When wurtzite indium arsenide in P6$_{3}$mc, No. 186 (under biaxial strain of -1.2% in the (11-20) plane) is calculated with LDA, the volume is 27.1 Å3/atom. In experiments on unstrained InAs (F-43m), the volume is 27.79 Å³/atom (diffraction).

When the rubidium lithium niobium oxide RbLiNb$_{2}$O$_{6}$ in R3, No. 146 is calculated with PBE, the volume is 16.6 Å3/atom.

We ran LAK on triiron silicide in Pm-3m, No. 221 (remark: doubtful) and found that its volume is 12.3 Å3/atom. Experimentally, Fe3Si (Fm-3m) has a volume of 11.24 Å³/atom (diffraction).

We ran LDA on Ge$_{2}$Ga$_{2}$Te$_{5}$ in P-3m1, No. 164 and found that its volume is 25.1 Å3/atom.

When high quartz (silica) (under biaxial strain of +1% in the (0001) plane) is calculated with PBEsol, the volume is 14.0 Å3/atom. In the lab, unstrained SiO2 (P6222) shows a volume of 13.23 Å³/atom (diffraction).

We ran SevenNet-l3i5+D3(BJ) (machine-learned potential) on WMoSe4 in P21/m (-2.4% uniaxial strain along [100]) and found that its volume is 20.5 Å3/atom.

We ran PBEsol on vanadium(V) oxide in I4/mmm, No. 139 and found that its volume is 15.2 Å3/atom. In experiments on V2O5 (Pmmn), the volume is 12.80 Å³/atom (292 K, diffraction).

When the Pd-In compound Pd$_{2}$In$_{3}$ in P-3m1, No. 164 is calculated with PET-MAD-S 1.6 (machine-learned potential), the volume is 19.9 Å3/atom.

We ran r²SCAN on the Mo-Au compound MoAu$_{7}$ in Im-3m, No. 229 and found that its volume is 17.8 Å3/atom.

We ran PBEsol on ordered Al$_{0.75}$Ga$_{0.25}$N in Pm-3m, No. 221 (under 4 GPa pressure) and found that its volume is 8.5 Å3/atom.

We ran PBEsol on the Au-Zn compound AuZn in P6$_{3}$/mmc, No. 194 and found that its volume is 18.1 Å3/atom. As measured, AuZn (Pm-3m) has a volume of 16.23 Å³/atom (diffraction).

We ran CHGNet 0.3.0 (machine-learned potential) on delta′-LiAl3 in Pm-3m (-0.75% uniaxial strain along [111]) and found that its volume is 16.3 Å3/atom.